DFT results

CsYHgBr₆ [P312], at 3 GPa | GW (G0W0 from PBE) | theoretical minimum vertical band gap: 3.510 eV
Mg2SiO4 [Fd-3m], -3% uniaxial strain along [111] | PBEsol+D3(BJ) | mean atomic volume: 9.2 A^3/atom; vs measured: unstrained Mg2SiO4 (Fd-3m): volume 9.36 Å³/atom (diffraction)
BaPtSn₃ [I4mm] | DFT-HSE06 | softest optical mode frequency at q = 0 (negative if unstable): 64.50 cm-1
Ga₃AlAs₂Sb₂ [R3m], +2% uniaxial strain along [1-100], other dimensions held | Hartree-Fock | theoretical E_gap: 5.39 eV
V₄MoAl [P4/mmm], at 4 GPa | HISS | softest optical mode frequency at q = 0 (negative if unstable): 63.10 cm-1
SrMg₂Sn₂ [I4/mmm], +1.2% uniaxial strain along [110] | DFT-HSE06 | softest optical mode frequency at q = 0 (negative if unstable): 34.61 cm-1
V₂ZnN [R3̄m], on the lattice of Ti2ZnN | DFT-r2SCAN | N(E) within ~0.2 eV of EF: 0.644 states/eV per atom | Fermi velocity averaged over the Fermi surface: 2.955 10⁵ m/s | direction-averaged Drude plasma frequency: 3.759 eV | unscreened plasma energy in the basal plane: 3.517 eV | bare c-axis plasma frequency ωp,c: 4.200 eV | direction-averaged ρλ: 12.12 10⁻¹⁶ Ω m²
ZrFe₄Au [F4̄3m], -1.5% biaxial strain in the (001) plane, other dimensions held | DFT-PBEsol | net spin moment: 1.20 Bohr magnetons per atom
GaB2P3 [P3m1] | DFT-PBEsol | mean atomic volume: 14.1 A^3/atom
HfScTa₂Ga₂ [Imma] | optB88-vdW | N(E) within ~0.4 eV of EF: 0.772 states/eV per atom
GaZn₅ [P6̄m2] | r²SCAN+SOC | mean atomic volume: 15.0 A^3/atom
TlGeI₃ [R3̄], on the lattice of TlSnI3 | PET-OMat-S (machine-learned potential) (remark: without LO-TO splitting) | highest-frequency Γ mode without LO–TO splitting: 159 cm-1
CdHg₅S₂Te₄ [P3m1] | Stillinger-Weber (force field) | G_Hill: 17.21 GPa | E_VRH: 46.22 GPa | single-crystal elastic constant C11: 74.09 GPa | single-crystal elastic constant C12: 38.13 GPa | single-crystal elastic constant C13: 34.77 GPa | single-crystal elastic constant C33: 77.09 GPa
GdAsO4 [I41/amd], +1.12% shear strain between [110] and [001] | PBE0 | largest local magnetic moment (spin contribution): 6.947 Bohr magnetons | energy relative to the unstrained structure: 0.311 meV atom⁻¹ | shear stress: 0.652 GPa
zinc aluminum selenide [I4̄2m], -1% biaxial strain in the (110) plane | HISS | theoretical minimum vertical band gap: 3.514 eV | energy relative to the unstrained structure: 1.694 meV atom⁻¹ | average in-plane stress (tensile positive): -1.160 GPa; vs measured: unstrained ZnAl2Se4 (I-4): band gap 3.52 eV (13 K, optical energy gap)
ordered Ba₀.₇₅Sr₀.₂₅O [Cmmm] | DFT-PBEsol | static dielectric constant κ: 116.6